Relaxed structures from a DFT study of Be on Zr's site in PbZrO3 (Pbam)

They can include metastable forms and reference structures, such as a clean host or a free molecule. Learned potentials proposed many of the starting structures, and made any amorphous part.

A periodic cell (BeO48Pb16Zr15, charge -2), relaxed in r2SCAN with forces of up to 0.27 eV/Å left:
80
Lattice="-5.9157 0 8.2202 5.9157 0 8.2202 0 11.8259 0" pbc="T T T"
O -0.145 8.94 1.834
O 0.119 3.032 2.02
Zr -1.422 7.306 2.081
O 0.003 5.806 2.219
O 0.028 0.027 2.41
Be 0.627 4.404 2.631
O 1.409 4.241 4.01
Pb 1.793 7.308 4.043
Pb 1.114 1.564 4.06
O -1.324 1.809 4.108
O -1.6 7.696 4.101
O 1.341 9.989 4.103
Pb -1.093 10.355 4.076
Pb -1.859 4.418 4.231
O -2.965 5.898 5.769
O 2.881 5.981 5.804
O 0.022 11.815 5.758
O -0.069 5.873 6.05
O -2.94 11.807 5.977
O 3.018 11.812 6.04
Zr 1.415 4.48 6.125
Zr 1.571 10.379 6.142
Zr -1.526 1.435 6.164
Zr 4.426 1.506 6.175
Zr -1.455 7.395 6.207
O -3.128 8.728 6.214
Zr -4.351 10.345 6.214
O 0.207 2.804 6.347
O -2.731 3.084 6.301
O 3.095 3.073 6.334
O -0.15 8.978 6.419
O 2.813 8.775 6.457
O -4.146 4.555 8.103
O -1.136 1.099 8.191
O 4.721 1.33 8.229
Pb 1.264 1.568 8.175
Pb -1.81 4.372 8.242
Pb 4.143 4.35 8.23
O 1.764 4.752 8.19
O 4.182 7.032 8.213
O -1.764 7.071 8.224
Pb 1.788 7.46 8.203
Pb -1.163 10.279 8.216
Pb 4.79 10.262 8.234
O -4.696 10.602 8.217
O 1.203 10.708 8.203
Pb -4.539 2.131 8.514
Pb -4.249 6.908 8.68
O 0.222 2.793 9.993
O -2.656 3.017 10.024
O 3.104 3.064 9.986
O 2.839 8.74 10.016
O -0.089 8.98 9.953
O -3.065 8.785 10.101
Zr -4.324 10.359 10.243
Zr -1.443 1.385 10.277
Zr 4.388 1.482 10.255
Zr 1.413 4.448 10.258
Zr -1.373 7.421 10.274
Zr 1.582 10.361 10.272
O -0.08 5.833 10.396
O -2.914 11.81 10.395
O 3.007 11.82 10.401
O -3.01 6.076 10.507
O 2.945 5.898 10.583
O 0.059 11.781 10.642
Pb -2.105 4.372 11.898
O -1.291 1.794 12.311
O 1.658 4.044 12.281
O -1.599 7.734 12.321
O 1.337 9.98 12.315
Pb 1.182 1.461 12.432
Pb 1.838 7.483 12.439
Pb -1.118 10.366 12.43
O 0.009 11.805 13.992
O 0.023 5.965 14.238
Zr 1.367 4.482 14.303
Zr -1.435 7.363 14.359
O 0.211 2.819 14.517
O -0.237 9.046 14.554

A periodic cell (BeO48Pb16Zr15), relaxed in r2SCAN with forces of up to 0.23 eV/Å left:
80
Lattice="-5.9157 0 8.2202 5.9157 0 8.2202 0 11.8259 0" pbc="T T T"
O -0.145 8.962 1.821
O -0.001 3.106 1.891
Zr -1.386 7.345 2.096
O -0.028 5.806 2.174
O 0.089 0.052 2.286
Be 0.567 4.414 2.579
O 1.29 4.214 3.967
Pb 1.838 7.344 4.045
O -1.269 1.744 4.112
O -1.629 7.703 4.12
O 1.33 9.994 4.097
Pb 1.129 1.444 4.162
Pb -1.919 4.327 4.207
Pb -1.129 10.31 4.206
O 3.11 5.679 5.506
O 0.095 0.027 5.804
O 2.975 2.976 5.843
O -2.888 5.852 5.829
O -2.837 11.694 6.001
O 3.092 11.731 5.953
O -2.884 2.974 6.149
O 0.113 6.05 6.055
Zr -1.553 1.473 6.165
Zr 4.459 1.504 6.197
Zr 1.353 4.467 6.181
Zr -1.433 7.355 6.193
Zr 1.601 10.343 6.163
Zr -4.381 10.396 6.172
O -3.256 8.642 6.33
O 2.672 8.586 6.27
O -0.276 9.083 6.323
O 0.131 2.853 6.375
O 1.824 4.648 8.126
O -1.163 1.088 8.206
O 4.575 1.317 8.2
Pb 1.249 1.605 8.162
O -4.16 4.529 8.158
O -1.818 7.083 8.244
O 4.183 7.095 8.185
Pb -1.184 10.301 8.17
O -4.67 10.502 8.212
O 1.218 10.663 8.209
Pb -4.234 7.463 8.254
Pb 4.769 10.28 8.305
Pb 1.751 7.394 8.366
Pb -4.57 2.175 8.517
Pb -1.934 4.531 8.587
Pb 4.362 4.515 8.588
O 0.172 2.853 9.885
O -0.144 9.048 10.009
O 3.061 3.021 10.137
O -3.174 8.61 10.11
O 2.806 8.713 10.059
Zr -1.401 1.365 10.242
Zr 1.417 4.45 10.227
O 0.207 6.083 10.184
Zr 4.376 1.454 10.273
O -2.793 2.896 10.25
Zr -1.333 7.428 10.304
Zr -4.33 10.373 10.28
Zr 1.577 10.361 10.299
O 3.067 5.804 10.402
O 3.024 11.779 10.414
O -2.788 11.69 10.458
O 0.116 0.058 10.737
O -2.5 5.64 10.702
Pb -2.429 4.046 12.113
O -1.154 2.147 12.27
O 1.545 4.188 12.278
O -1.573 7.796 12.305
O 1.361 9.932 12.338
Pb 1.25 1.6 12.387
Pb -1.187 10.338 12.417
Pb 1.781 7.47 12.465
O 0.045 0.086 13.95
O 0.151 6.112 14.276
Zr 1.37 4.504 14.377
Zr -1.441 7.365 14.35
O 0.113 2.91 14.633
O -0.293 9.072 14.559

A periodic cell (BeO48Pb16Zr15, charge -1, atomic moments summing to 0.9 μB), relaxed in r2SCAN with forces of up to 0.14 eV/Å left:
80
Lattice="-5.9157 0 8.2202 5.9157 0 8.2202 0 11.8259 0" pbc="T T T"
O -0.139 8.951 1.812
O 0.023 3.103 1.925
Zr -1.388 7.347 2.096
O -0.035 5.801 2.214
O 0.102 0.062 2.311
Be 0.601 4.42 2.604
O 1.351 4.221 3.979
Pb 1.807 7.303 4.008
O -1.269 1.762 4.115
O -1.651 7.712 4.112
O 1.351 9.979 4.097
Pb 1.149 1.538 4.174
Pb -1.912 4.327 4.227
Pb -1.116 10.351 4.214
O 3.013 5.811 5.626
O 0.102 0.034 5.783
O -2.909 5.858 5.83
O 2.983 2.971 5.972
O 0.077 6.013 6.037
O -2.814 11.685 5.994
O 3.105 11.713 5.977
Zr -1.541 1.478 6.173
Zr 4.429 1.519 6.194
O -2.868 2.983 6.177
Zr 1.393 4.464 6.169
Zr -1.422 7.356 6.18
Zr -4.365 10.395 6.178
Zr 1.598 10.351 6.157
O -3.266 8.623 6.32
O 2.702 8.636 6.343
O -0.269 9.08 6.313
O 0.144 2.841 6.356
O -4.205 4.517 8.139
O 1.79 4.649 8.148
O -1.141 1.078 8.196
O 4.619 1.306 8.217
Pb 1.24 1.604 8.175
O -1.79 7.14 8.219
O 4.2 7.074 8.193
Pb -1.171 10.304 8.19
O -4.663 10.503 8.211
O 1.229 10.666 8.201
Pb 1.771 7.392 8.338
Pb -4.209 7.463 8.279
Pb 4.778 10.291 8.267
Pb -4.565 2.162 8.531
Pb -1.977 4.54 8.566
Pb 4.336 4.502 8.601
O 0.163 2.843 9.932
O 2.815 8.699 10.032
O -0.119 9.039 9.995
O 3.065 3.015 10.118
O -3.161 8.654 10.077
O -2.777 2.899 10.161
Zr 1.403 4.447 10.238
O 0.117 6.018 10.249
Zr -1.421 1.364 10.261
Zr 4.386 1.452 10.275
Zr -1.349 7.443 10.293
Zr -4.342 10.382 10.286
Zr 1.589 10.357 10.286
O 3.049 5.806 10.399
O -2.792 11.679 10.421
O 3.057 11.76 10.416
O -2.71 5.798 10.56
O 0.142 0.027 10.665
Pb -2.282 4.177 12.08
O -1.19 1.871 12.291
O 1.579 4.16 12.279
O -1.603 7.785 12.302
O 1.378 9.941 12.332
Pb 1.2 1.544 12.399
Pb -1.164 10.365 12.44
Pb 1.776 7.477 12.479
O 0.065 0.041 13.998
O 0.115 6.089 14.234
Zr 1.352 4.496 14.359
Zr -1.461 7.365 14.357
O -0.282 9.072 14.545
O 0.117 2.887 14.56

A periodic cell (BeO48Pb16Zr15), relaxed in r2SCAN with forces of up to 0.18 eV/Å left:
80
Lattice="-5.9157 0 8.2202 5.9157 0 8.2202 0 11.8259 0" pbc="T T T"
Be 0.637 4.554 1.393
O -0.044 3.136 1.635
O -0.194 9.014 1.836
O 0.023 5.875 1.963
Zr -1.382 7.329 2.006
O 0.109 0.126 2.356
Pb -1.625 4.529 4.045
Pb 1.173 1.411 4.142
O -1.303 1.884 4.125
Pb 1.786 7.501 4.077
O -1.545 7.665 4.102
O 1.294 9.969 4.1
Pb -1.154 10.251 4.19
O 1.385 3.887 4.261
O 3.178 5.525 5.573
O 0.053 0.03 5.835
O -2.856 5.809 5.894
O -2.926 11.773 5.932
O 3.058 11.712 5.986
O 0.119 6.038 6.053
Zr -1.548 1.496 6.208
Zr 4.399 1.483 6.225
Zr -1.442 7.355 6.19
O 2.629 8.556 6.224
Zr 1.551 10.345 6.179
Zr -4.386 10.355 6.167
Zr 1.317 4.422 6.269
O -0.272 9.078 6.316
O -3.18 8.703 6.356
O -2.941 2.942 6.473
O 0.039 2.89 6.593
O 2.905 2.864 6.633
Pb 4.107 4.353 8.127
O 4.684 1.089 8.229
Pb 1.319 1.61 8.245
O 1.77 4.925 8.242
O 4.05 7.121 8.167
Pb -1.223 10.276 8.186
O -4.71 10.585 8.219
O 1.217 10.574 8.235
O -1.273 1.028 8.258
O -4.348 4.651 8.31
O -1.762 7.165 8.264
Pb -4.216 7.437 8.262
Pb 1.673 7.45 8.279
Pb 4.728 10.313 8.258
Pb -4.66 1.868 8.362
Pb -1.987 4.436 8.497
O 0.084 2.944 9.939
O 2.996 3.001 9.936
O -2.829 2.926 10.132
O -3.214 8.637 10.142
O 2.741 8.69 10.146
O -0.236 9.143 10.126
Zr -1.443 1.406 10.251
Zr 4.407 1.525 10.274
Zr 1.417 4.462 10.316
Zr -1.342 7.423 10.311
Zr -4.361 10.387 10.269
Zr 1.574 10.377 10.314
O 0.24 6.143 10.402
O 3.007 0.008 10.458
O -2.804 11.691 10.519
O -2.588 5.704 10.613
O 3.074 5.826 10.658
O 0.111 0.132 10.811
Pb -2.505 4.146 11.996
O 1.608 4.096 12.34
Pb 1.831 7.421 12.276
O -1.649 7.766 12.328
O 1.352 9.961 12.344
O -1.508 2.245 12.388
Pb -1.188 10.334 12.351
Pb 1.376 1.438 12.461
O 0.028 0.082 13.935
O 0.141 6.053 14.306
Zr -1.412 7.338 14.34
Zr 1.415 4.465 14.365
O -0.267 9.029 14.584
O 0.075 2.9 14.702

A periodic cell (BeO48Pb16Zr15), relaxed in r2SCAN with forces of up to 0.17 eV/Å left:
80
Lattice="-5.9157 0 8.2202 5.9157 0 8.2202 0 11.8259 0" pbc="T T T"
O 0.025 8.724 1.797
Zr -1.429 7.305 2.031
O 0.19 2.878 2.115
O -0.148 5.651 2.407
O -0.041 11.737 2.365
Be 0.636 4.287 2.642
Pb 1.467 6.928 3.865
O 1.49 4.201 3.99
Pb 1.168 1.632 4.087
Pb -1.837 4.491 4.12
O -1.621 7.68 4.115
O 1.319 9.959 4.11
Pb -1.106 10.472 4.104
O -1.404 1.733 4.177
O 2.853 5.965 5.717
O -0.019 5.863 5.841
O -3.091 5.953 5.792
O -0.085 11.699 5.857
O 2.933 0.043 6.077
O -3.005 0.142 6.136
Zr -1.426 7.348 6.128
Zr 1.57 10.347 6.133
Zr 4.423 1.497 6.157
O 0.324 2.699 6.239
O 3.176 3.116 6.239
Zr 1.43 4.438 6.156
Zr -4.289 10.428 6.172
Zr -1.483 1.544 6.252
O -3.004 8.8 6.457
O -0.048 8.82 6.541
O 2.929 8.839 6.535
O -2.567 3.284 6.756
Pb 4.787 10.352 8.042
O -0.998 1.089 8.223
Pb 1.386 1.445 8.17
O 4.746 1.378 8.244
O -4.55 4.507 8.18
O 1.735 4.654 8.194
O -1.657 6.639 8.167
O 4.232 6.892 8.222
Pb 1.687 7.51 8.202
Pb -4.398 7.75 8.195
Pb -1.135 10.306 8.196
O -4.635 10.433 8.238
O 1.278 10.718 8.214
Pb 4.253 4.385 8.254
Pb -4.65 1.951 8.382
Pb -2.481 4.706 8.596
O 0.043 8.787 9.82
O -2.466 3.095 9.948
O -2.935 8.817 9.924
O 2.889 8.724 10.015
O 3.215 3.14 10.099
Zr -1.394 1.347 10.247
O 0.398 2.598 10.177
Zr 1.409 4.41 10.24
Zr 4.389 1.486 10.303
Zr -1.384 7.411 10.325
Zr 1.606 10.333 10.258
Zr -4.319 10.359 10.306
O -2.985 0.06 10.385
O 2.904 0.068 10.382
O -0.09 5.743 10.437
O -2.915 5.921 10.477
O -0.081 11.563 10.57
O 2.869 5.902 10.673
Pb -1.947 4.394 12.117
O -1.257 1.649 12.312
Pb 1.247 1.583 12.291
O 1.663 3.949 12.331
Pb 1.772 7.413 12.313
O -1.441 7.742 12.298
O 1.357 9.996 12.348
Pb -1.135 10.398 12.395
O -0.154 5.794 14.146
O -0.144 11.585 14.239
Zr 1.321 4.504 14.309
Zr -1.504 7.349 14.335
O 0.315 2.678 14.463
O -0.045 8.8 14.716

A periodic cell (BeO48Pb16Zr15, charge -1, atomic moments summing to 0.8 μB), relaxed in r2SCAN with forces of up to 0.17 eV/Å left:
80
Lattice="-5.9157 0 8.2202 5.9157 0 8.2202 0 11.8259 0" pbc="T T T"
O -0.045 8.832 1.758
O 0.186 2.951 2.051
Zr -1.406 7.295 2.056
O -0.087 5.709 2.35
O 0.027 11.81 2.391
Be 0.656 4.333 2.622
Pb 1.581 6.924 3.879
O 1.485 4.3 3.988
Pb 1.153 1.537 4.109
O -1.336 1.769 4.131
O -1.626 7.727 4.097
O 1.369 9.974 4.101
Pb -1.86 4.385 4.162
Pb -1.094 10.411 4.193
O 2.926 5.936 5.726
O -2.98 5.915 5.786
O 0.069 11.818 5.755
O 0.023 5.916 5.948
O -2.833 11.766 6.045
O 3.035 11.8 6.022
Zr -1.393 7.358 6.138
Zr 1.613 10.337 6.135
Zr -1.503 1.518 6.205
O 3.143 3.087 6.226
Zr 1.435 4.427 6.155
Zr -4.313 10.409 6.189
O 0.249 2.775 6.295
O -2.75 3.087 6.373
O -3.133 8.691 6.382
O -0.156 8.995 6.391
O 2.876 8.779 6.538
O -1.056 1.086 8.21
O 4.737 1.371 8.234
Pb 1.327 1.472 8.176
O -4.3 4.51 8.17
O 1.814 4.692 8.174
O 4.203 6.91 8.221
O -1.743 6.964 8.183
Pb -4.227 7.605 8.244
Pb 4.801 10.236 8.209
Pb -1.135 10.293 8.209
O -4.627 10.523 8.228
O 1.241 10.735 8.198
Pb 4.249 4.365 8.251
Pb 1.781 7.455 8.258
Pb -4.568 2.059 8.449
Pb -2.187 4.681 8.651
O -2.984 8.794 9.943
O 2.921 8.77 9.944
O 0.019 8.893 9.893
O 0.349 2.67 10.1
O -2.593 3.035 10.057
O 3.205 3.145 10.084
Zr 1.425 4.436 10.227
Zr -1.401 1.36 10.264
Zr 4.408 1.487 10.276
O -0.091 5.78 10.291
Zr -1.36 7.446 10.324
Zr 1.619 10.344 10.273
Zr -4.319 10.364 10.299
O -2.924 0.007 10.422
O 2.942 0.073 10.366
O -2.87 5.952 10.489
O 2.881 5.948 10.614
O 0.008 11.672 10.634
Pb -1.966 4.335 12.125
Pb 1.211 1.582 12.329
O -1.234 1.742 12.31
O 1.634 4.048 12.29
O -1.439 7.746 12.312
O 1.412 9.966 12.33
Pb 1.801 7.435 12.416
Pb -1.103 10.39 12.439
O 0.012 11.754 14.062
O 0.005 5.928 14.218
Zr 1.391 4.481 14.336
Zr -1.459 7.353 14.343
Zr -1.469 1.489 14.397
O 0.232 2.791 14.497
O -0.155 8.96 14.648

A periodic cell (BeO48Pb16Zr15, charge -1, atomic moments summing to 0.8 μB), relaxed in r2SCAN with forces of up to 0.10 eV/Å left:
80
Lattice="-5.9157 0 8.2202 5.9157 0 8.2202 0 11.8259 0" pbc="T T T"
O -0.166 8.992 1.823
O 0.11 2.755 1.907
Zr -1.407 7.39 2.072
O 0.078 5.978 2.299
O -0.037 11.792 2.423
Be 1.382 5.241 2.721
Pb 1.109 1.762 3.839
Pb -1.689 4.499 3.9
O 1.514 4.324 4.006
O -1.348 1.838 4.092
O -1.648 7.708 4.11
O 1.353 10.001 4.112
Pb -1.169 10.434 4.105
Pb 1.76 7.642 4.286
O 0.027 0.004 5.8
O -2.844 5.784 5.755
O 3.029 5.864 5.865
O -2.868 11.73 5.938
O 3.096 11.743 5.976
Zr -1.52 1.457 6.139
Zr 1.401 4.511 6.125
O 0.057 6.019 6.071
Zr -1.472 7.398 6.194
Zr -4.356 10.365 6.204
Zr 1.549 10.468 6.15
O 3.079 3.06 6.302
O -3.219 8.658 6.261
O 2.705 8.695 6.336
O 0.129 2.891 6.36
O -0.192 9 6.405
O -2.908 2.913 6.524
Pb 1.231 1.62 8.124
O -4.181 4.671 8.104
O -1.118 1.052 8.184
O 4.564 1.135 8.189
Pb 4.114 4.4 8.183
O 1.748 4.746 8.189
O -1.843 7.055 8.231
O 4.193 7.087 8.212
Pb 1.737 7.476 8.198
Pb -1.184 10.293 8.188
Pb 4.745 10.329 8.226
O -4.726 10.644 8.205
O 1.209 10.662 8.215
Pb -1.821 4.45 8.282
Pb -4.484 2.401 8.443
Pb -4.275 7.12 8.561
O -2.746 2.953 9.918
O 0.21 2.793 9.951
O 3.111 3.063 9.995
O -0.156 8.919 9.973
O -3.155 8.745 10.1
O 2.78 8.7 10.053
Zr 4.327 1.425 10.194
Zr -4.371 10.406 10.243
Zr -1.459 1.396 10.255
Zr 1.386 4.456 10.255
Zr -1.471 7.411 10.293
Zr 1.529 10.326 10.28
O -2.937 -0.001 10.414
O -0.141 5.818 10.384
O -3.162 5.943 10.524
O 2.955 11.755 10.507
O 3.003 5.84 10.552
O 0.036 11.778 10.661
Pb -1.972 4.426 12.151
Pb 1.227 1.42 12.316
O -1.27 1.872 12.288
O 1.625 4.019 12.266
O -1.661 7.699 12.328
O 1.323 9.939 12.327
Pb 1.818 7.532 12.406
Pb -1.176 10.377 12.464
O 0.048 0.025 13.945
O 0.093 6.016 14.177
Zr 1.444 4.52 14.251
Zr -1.482 1.509 14.377
Zr -1.41 7.367 14.385
O -0.278 9.095 14.536
O 0.135 2.904 14.688

A periodic cell (BeO48Pb16Zr15, charge -1, atomic moments summing to 0.8 μB), relaxed in r2SCAN with forces of up to 0.12 eV/Å left:
80
Lattice="-5.9157 0 8.2202 5.9157 0 8.2202 0 11.8259 0" pbc="T T T"
Be 0.645 4.541 1.428
O -0.015 3.113 1.669
O -0.184 8.993 1.815
O 0 5.862 1.968
Zr -1.388 7.337 2.024
O 0.115 0.131 2.365
Pb 1.165 1.537 4.118
O -1.288 1.891 4.121
Pb -1.68 4.529 4.063
Pb 1.792 7.441 4.096
O -1.587 7.67 4.101
O 1.301 9.964 4.102
O 1.494 3.969 4.245
Pb -1.156 10.325 4.222
O 3.053 5.738 5.74
O 0.06 0.039 5.797
O -2.879 5.809 5.895
O 0.074 6.027 6.031
O -2.866 11.732 5.967
O 3.057 11.713 6.021
Zr -1.549 1.5 6.203
Zr 4.389 1.47 6.209
Zr 1.338 4.462 6.229
Zr -1.462 7.373 6.188
Zr -4.371 10.361 6.179
Zr 1.542 10.363 6.166
O 2.643 8.608 6.26
O -0.285 9.088 6.307
O -3.203 8.677 6.357
O 0.083 2.869 6.534
O -2.925 2.953 6.486
O 2.965 2.915 6.56
Pb 4.086 4.36 8.143
O -1.207 1.023 8.233
O 4.706 1.104 8.234
Pb 1.266 1.611 8.232
O 4.06 7.136 8.192
O -1.744 7.191 8.25
Pb 1.695 7.452 8.248
Pb -1.228 10.283 8.214
Pb 4.735 10.32 8.231
O -4.707 10.579 8.224
O 1.21 10.571 8.228
O -4.367 4.623 8.315
O 1.751 4.879 8.254
Pb -4.21 7.434 8.316
Pb -4.667 1.852 8.367
Pb -2.018 4.43 8.517
O 0.11 2.903 9.96
O 3.016 3.012 9.955
O -2.803 2.901 10.118
O -3.205 8.66 10.119
O 2.726 8.661 10.137
O -0.221 9.122 10.13
Zr -1.464 1.38 10.267
Zr 4.396 1.515 10.27
Zr 1.404 4.455 10.313
Zr -1.366 7.419 10.302
Zr -4.378 10.384 10.286
Zr 1.582 10.38 10.301
O 0.167 6.082 10.417
O 3.043 11.801 10.433
O -2.738 5.809 10.536
O -2.802 11.663 10.461
O 0.138 0.083 10.731
O 3.044 5.828 10.659
Pb -2.322 4.241 12.013
O 1.617 4.089 12.347
Pb 1.82 7.447 12.277
O -1.655 7.758 12.332
O 1.364 9.963 12.343
Pb 1.201 1.487 12.436
O -1.347 1.927 12.358
Pb -1.157 10.314 12.368
O 0.05 0.037 13.999
O 0.094 6.019 14.308
Zr 1.404 4.468 14.375
Zr -1.436 7.339 14.362
O -0.266 9.044 14.576
O 0.097 2.875 14.662

A periodic cell (BeO96Pb32Zr31, charge -2), relaxed in r2SCAN:
160
Lattice="0 11.8259 -8.2202 0 -11.8259 -8.2202 -11.8314 0 -8.2202" pbc="T T T"
O -8.834 -0.032 -22.437
O -11.811 0.088 -22.239
O -10.553 -1.798 -20.559
O -10.456 4.253 -20.637
Pb -10.738 1.542 -20.541
O -11.825 0.048 -18.887
O -5.918 0.002 -18.869
O -8.875 0 -18.63
Zr -7.412 -4.419 -18.456
Zr -10.299 -1.484 -18.474
Zr -7.477 1.493 -18.524
Zr -10.445 4.482 -18.528
O -9.051 -3.059 -18.42
O -6.12 -2.805 -18.262
O -11.674 2.843 -18.258
O -5.74 2.825 -18.251
O -8.766 3.078 -18.305
O -10.06 -7.216 -16.564
Pb -7.139 -1.503 -16.457
O -7.111 1.149 -16.456
Pb -10.624 1.542 -16.461
Pb -7.698 4.399 -16.492
O -10.077 4.79 -16.469
O -7.721 7.063 -16.454
Pb -10.088 7.491 -16.468
Pb -7.746 -7.454 -16.41
O -7.69 -4.752 -16.438
O -10.678 -1.119 -16.434
O -4.739 -1.111 -16.442
Pb -4.713 1.547 -16.445
Pb -10.493 -9.671 -16.132
Pb -10.194 -4.913 -15.956
O -6.073 -2.779 -14.661
O -8.695 3.103 -14.694
O -8.578 -8.815 -14.643
O -3.153 -3.073 -14.647
O -8.984 -3.006 -14.563
O -0.227 -2.777 -14.616
O -11.645 2.822 -14.65
O -5.754 2.83 -14.642
O -2.839 3.098 -14.609
O -9.079 8.75 -14.612
O -11.755 -8.765 -14.429
Zr -4.508 -7.38 -14.373
Zr -7.3 -4.393 -14.394
Zr -10.284 -1.489 -14.384
Zr -4.372 -1.444 -14.382
Zr -7.472 1.481 -14.399
Zr -1.561 1.51 -14.369
Zr -10.423 4.469 -14.416
Zr -4.522 4.453 -14.378
Zr -7.356 7.384 -14.392
Zr -10.3 10.407 -14.396
O -5.945 5.912 -14.265
O -5.959 -5.946 -14.236
O -8.9 0.028 -14.235
O -2.963 0.034 -14.231
O -8.93 -5.729 -14.139
O -2.985 -5.894 -13.999
O -5.922 0.013 -14.018
O -8.885 5.917 -14.031
O -3.003 5.918 -14.011
Be -11.249 -7.41 -13.784
Pb -8.053 -7.454 -12.756
Pb -10.055 -4.498 -12.373
O -10.169 4.035 -12.395
O -7.516 7.744 -12.351
Pb -4.745 -10.344 -12.309
O -7.216 -10.019 -12.34
O -4.281 -7.749 -12.325
Pb -1.822 -7.394 -12.316
Pb -4.117 -4.447 -12.304
O -7.522 -4.075 -12.335
O -1.657 -4.055 -12.325
O -10.531 -1.818 -12.321
O -4.579 -1.834 -12.337
Pb -1.14 -1.452 -12.307
Pb -7.094 -1.449 -12.331
Pb -10.683 1.473 -12.31
Pb -4.786 1.472 -12.339
O -7.236 1.84 -12.346
O -1.372 1.839 -12.299
O -4.342 4.099 -12.31
Pb -7.713 4.476 -12.344
Pb -4.159 7.404 -12.287
Pb -10.018 7.465 -12.316
O -4.573 9.967 -12.32
Pb -7.076 10.32 -12.271
Pb -1.917 4.418 -12.195
O -2.964 -5.899 -10.655
O -5.909 -0.001 -10.683
O -8.874 5.915 -10.721
O -8.948 -5.862 -10.647
O -3.019 5.931 -10.613
O -0.002 -5.879 -10.474
O -8.847 -0.016 -10.494
O -5.888 -5.87 -10.372
O -2.968 -0.011 -10.404
Zr -10.428 4.479 -10.371
O -5.959 5.926 -10.438
O -0.081 5.904 -10.37
Zr -4.513 -7.371 -10.278
Zr -7.358 -4.469 -10.309
Zr -1.423 -4.432 -10.265
Zr -4.394 -1.477 -10.281
Zr -10.291 -1.431 -10.265
Zr -7.458 1.469 -10.284
Zr -1.554 1.459 -10.25
Zr -1.448 7.407 -10.252
Zr -4.374 10.394 -10.267
Zr -1.5 -10.323 -10.229
Zr -4.567 4.473 -10.242
O -0.254 -2.755 -10.071
O -11.649 2.853 -10.124
O -8.666 3.088 -10.104
O -2.78 3.12 -10.051
O -2.778 -8.709 -10.048
O -9.054 -3.054 -10.023
O -3.176 -3.115 -10.032
O -6.127 -2.815 -10.042
O -5.723 2.796 -10.03
O -3.177 8.736 -10.011
O -0.209 9.014 -10.014
O -1.213 -10.512 -8.181
Pb -1.755 -7.458 -8.164
O -4.148 -7.05 -8.218
O -1.758 -4.78 -8.209
Pb -4.183 -4.4 -8.207
Pb -7.137 -1.578 -8.239
Pb -1.204 -1.563 -8.167
O -10.635 -1.188 -8.218
O -4.735 -1.147 -8.223
O -7.067 1.094 -8.238
O -1.191 1.136 -8.213
Pb -4.679 1.519 -8.229
Pb -1.754 4.405 -8.215
O -4.16 4.77 -8.208
O -1.813 7.056 -8.204
Pb -4.189 7.465 -8.206
Pb -1.16 10.37 -8.215
O -3.127 -3.108 -6.398
O -0.161 -2.889 -6.384
O -6.086 -2.839 -6.434
O -5.668 2.77 -6.399
O -2.756 3.116 -6.4
Zr -4.367 -1.483 -6.163
Zr -7.382 1.38 -6.164
Zr -1.535 1.472 -6.151
Zr -1.436 7.401 -6.154
Zr -1.443 -4.502 -6.115
O -0.042 -6.009 -5.963
O -2.963 0.004 -6.028
O -0.027 5.92 -6.032
O -5.869 -0.04 -5.764
O -0.03 -0.017 -5.782
O -1.664 -4.098 -4.085
Pb -1.139 -1.445 -4.1
O -1.343 1.84 -4.106
O -0.039 -0.015 -2.428
O -2.957 0.029 -2.182
